Computed values

rhombohedral AgAsSe2 (space group R-3m, no. 166) by PBE0 => formation enthalpy -0.06 eV atom⁻¹ [measured: AgAsSe2 (phase not stated): formation enthalpy -0.141 eV/atom (298 K, EMF)]
cubic gadolinium gallium garnet (space group Ia-3d, no. 230) by rev-vdW-DF2 => longitudinal velocity of sound 6.16 km/s, speed of sound (shear) 3.37 km/s, Debye temperature 488 K [measured: longitudinal speed of sound 6.4 km/s (garnet, single crystal, 293 K, Hill average of single-crystal constants, adiabatic, ultrasonic pulse), transverse speed of sound 3.528 km/s (garnet, single crystal, 293 K, Hill average of single-crystal constants, adiabatic, ultrasonic pulse), Debye temperature 512 K (garnet, single crystal, from elastic constants, from measured elastic constants, Brillouin scattering)]
monoclinic Bi7O5F11 (space group C2, no. 5) by BEEF-vdW (remark: it relaxed far from the starting structure) => cell volume per atom 16.0 Å3/atom [measured: volume 14.85 Å³/atom (293 K, diffraction)]
orthorhombic Ag2Nb(S2)(P2S6) (space group Pnma, no. 62) by r2SCAN => formation enthalpy -0.49 eV atom⁻¹